HSE06@PBE gives CdAg6Cl8 [I4/mmm] (on the lattice of MgAg6Cl8) a calculated direct band gap of 2.530 eV.

GW (G₀W₀@LDA) gives SnSi<sub>3</sub> [P-4m2] a calculated direct band gap of 0.869 eV.

MS2 predicts that SnSiO4 [C2] (+2% uniaxial strain along [001]) has a calculated direct band gap of 3.366 eV.

HSE06+D3(BJ) predicts that CaCl<sub>2</sub> [Fm-3m] ((001) plane strained biaxially by +3%, remaining dimensions unchanged) has a calculated direct band gap of 6.180 eV. In the lab, unstrained CaCl2 (Pnnm) shows a band gap of 10.5 eV (single crystal, XPS and quantum yield).

DFT-PBEsol gives BaSrTi<sub>2</sub>O<sub>6</sub> [P4mm] a calculated direct band gap of 2.212 eV. Measurements on BaSrTi2O6 (alloy, Pm-3m) find a smallest direct gap of 3.96 eV (film, optical transmittance).

DFT-HSE06 gives ferroselite (FeSe<sub>2</sub>) (remark: doubtful) a calculated direct band gap of 2.108 eV.

DFT-PBEsol predicts that MgZnO<sub>2</sub> [Ima2] (+2.25% uniaxial deformation along [010]) has a calculated direct band gap of 1.683 eV. Experimentally, MgZnO2 (alloy, P63mc) has a band gap of 4.5 eV (film).

HSE06@PBE predicts that LaBiAl2O6 [P4/nbm] has a calculated direct band gap of 4.489 eV.

PBE+D3(BJ) predicts that MoWS<sub>4</sub> [C2/m] (+0.5% biaxial strain parallel to (100)) has a calculated direct band gap of 1.576 eV. Experiment gives unstrained Mo0.5W0.5S2 (alloy, P63/mmc) a smallest direct gap of 1.86 eV (300 K, A exciton transition energy, exciton binding not added).

DFT-HSE06 gives HfZr2TiO8 [Cmmm] a calculated direct band gap of 4.156 eV.

PBE+D3(BJ) predicts that Sn<sub>7</sub>ZnO<sub>8</sub> [Pmm2] (-0.5% biaxial strain parallel to (001)) has a calculated direct band gap of 1.360 eV.

GW (G₀W₀@PBE) gives galena (PbS) a calculated direct band gap of 0.719 eV. As measured, PbS (Fm-3m) has a smallest direct gap of 0.41 eV (rocksalt, 300 K).